When AlB2-type yttrium diboride is calculated with PET-OMAD-S (machine-learned potential), the bulk modulus is 154 GPa.

We ran HSE06+D3(BJ) on Zr₂PbGeS₆Se₂ (space group Cm) and found that its calculated direct gap Eg,dir is 1.306 eV.

When MgHfIrAl (space group F-43m) is calculated with DFT-r2SCAN (remark: without LO-TO splitting), the ω_max(Γ) is 335 cm^-1.

We ran optB88-vdW on NbPtS2Se2 (space group P-3m1) and found that its cell volume per atom is 21.6 Å³/atom.

We ran PET-OMat-S (machine-learned potential) on ZrNb3C3 (space group R3m) (at 1.5 GPa) and found that its softest optical mode frequency at q = 0 (negative if unstable) is 85.61 cm^-1.

When Cd₂HgSeTe₂ (space group Cm) (+1.12% [001]/[010] shear strain) is calculated with DFT-HSE06, the nearest-neighbor distance averaged over all atoms is 2.726 angstrom, the minimum distance from Te to its nearest neighbors is 2.819 angstrom and the longest Te bond length in the first coordination shell is 2.846 angstrom.

When Rh2B3 (space group P63/mmc) is calculated with DFT-HSE06 (remark: without LO-TO splitting), the ω_max(Γ) is 665 cm^-1.

We ran HSE12 on Ba₂SrMn₂O₈ (space group R3̄m) (biaxially strained by +0.75% in the (0001) plane) and found that its magnetization M is 0.31 μB/atom.

When ZrHf₃C₄ (space group Cmmm) is calculated with LAK, the cell volume per atom is 12.8 Å³/atom.

We ran DFT-HSE06 on cubic barium disilicide (under uniaxial strain of +0.5% in the [001] direction) and found that its calculated direct gap Eg,dir is 0.367 eV, its strain energy is 0.144 meV per atom and its uniaxial stress (tension positive) is 0.365 GPa. In experiments on BaSi2 (Pnma), the smallest direct gap is 1.39 eV (film, 500 nm, 295 K, direct absorption edge from photocurrent spectrum).

We ran r²SCAN+D3(BJ) on CsRbK₂Se₂ (space group P4mm) and found that its softest optical mode frequency at q = 0 (negative if unstable) is 42.16 cm^-1, its ⟨ε∞⟩ is 3.448, its n_avg (long-wavelength limit, mean over directions) is 1.857 and its birefringence (ne − no) is 0.035.

We ran DFT-PBEsol on Ba₂HfZrO₆ (space group Fm3̄m) (-3% biaxial strain in (001), no Poisson relaxation) and found that its strain energy is 39.01 meV per atom and its mean in-plane stress σ∥ (positive = tensile) is -15.29 GPa.

When CaMgZnAl (space group F4̄3m) (at a pressure of 1.5 GPa) is calculated with DFT (LDA), the calculated band gap is 0.00 eV.

We ran DFT-r2SCAN on Hg₃STe₂ (space group P3m1) and found that its density is 7.629 g/cc, its nearest-neighbor distance averaged over all atoms is 2.704 angstrom, its cell length a is 4.502 angstrom, its cell length c is 11.03 angstrom and its average distance from the Hg site to its 4 nearest neighbors is 2.761 angstrom.

We ran DFT-r2SCAN on Mg₆Ti₂NbPb₃ (space group C2/m) and found that its cell volume per atom is 20.5 Å³/atom.

When molybdenum ditelluride (MoTe₂) (space group P6̄m2) (biaxially strained by +1% in the (0001) plane) is calculated with MS-B86bl, the calculated band gap is 1.00 eV. As measured, unstrained MoTe2 (phase not stated) has a band gap of 1.0 eV (layer-type structure).

We ran DFT-r2SCAN on Li₂TlAs (space group Fm3̄m) (at the lattice parameters of Li₂TlSb) and found that its nearest-neighbor distance averaged over all atoms is 3.046 angstrom and its average distance from the As site to its 8 nearest neighbors is 3.046 angstrom.

We ran r²SCAN+rVV10 on Hf₃Te₂ (space group I4/mmm) (under uniaxial strain of +4.5% in the [100] direction) and found that its DOS near EF (about ±0.2 eV) is 0.430 states/eV per atom, its strain energy is 15.06 meV per atom and its uniaxial stress (tension positive) is 4.626 GPa.

When CrB-type tantalum monoboride (under uniaxial strain of +0.75% in the [001] direction) is calculated with CHGNet 0.3.0 (machine-learned potential), the softest optical mode frequency at q = 0 (negative if unstable) is 96.14 cm^-1.

We ran DFT (LDA) on InAlTe2 (space group C2/m) and found that its calculated band gap is 0.00 eV.

We ran mBEEF on BaCoIrO6 (space group P312) and found that its cell volume per atom is 14.1 Å³/atom.

When BaMgTl₂Cl₆ (space group R3̄) is calculated with MACE-MPA-0 (machine-learned potential) (remark: without LO-TO splitting), the ω_max(Γ) is 225 cm^-1.

When YZrAu₂Ge₂ (space group P3m1) is calculated with AM05, the E_f is -0.71 eV per atom.

We ran r²SCAN+SOC on dititanium oxide (Ti₂O) (space group Pnnm) (at the lattice parameters of Zr₂O) and found that its calculated band gap is 0.00 eV.